When ordered Ga0.75Al0.25P0.5As0.5 [Fmm2] (applied [010]–[001] shear of +5.4%) is calculated with WC, the computed minimum direct energy gap is 1.044 eV.
When NaSbSe2 [R-3m] (+1.5% biaxial strain in the (11-20) plane, other dimensions held) is calculated with DFT-HSE06, the computed energy band gap is 1.08 eV. As measured, unstrained NaSbSe2 (Fm-3m) has a band gap of 1.3 eV (298 K, approximate).
When Cs2CdZn2O4 [C2/m] is calculated with MACE-MPA-0+D3(BJ) (machine-learned potential), the K0 is 47 GPa.
We ran PBEsol+D3 on ordered Ga0.2Al0.8P0.2As0.8 [Imm2] (under 6 GPa pressure) and found that its computed minimum direct energy gap is 1.280 eV.
We ran DFT-PBEsol on Au2AgAl [P4/mmm] and found that its K0 is 141 GPa.
When Cs3SeO4H [P-43m] is calculated with AM05, the static relative permittivity is 7.9.
When Ba2LaRuO6 [P-1] is calculated with WC (remark: not the ground state), the largest atomic spin magnetic moment is 1.888 Bohr magnetons. Measurements on it find an ordered moment of 1.96 μB (powder, for Ru, neutron diffraction).
We ran DFT-r2SCAN on GaAl6BN8 [F-43m] and found that its effective mass of electrons is 0.43 m0.